Simulation summary

[GAM] monoclinic NiP2, -1.5% biaxial strain in the (010) plane: cell volume per atom = 14.5 A^3/atom; vs expt.: unstrained NiP2 (C2/c): volume 14.50 Å³/atom (diffraction)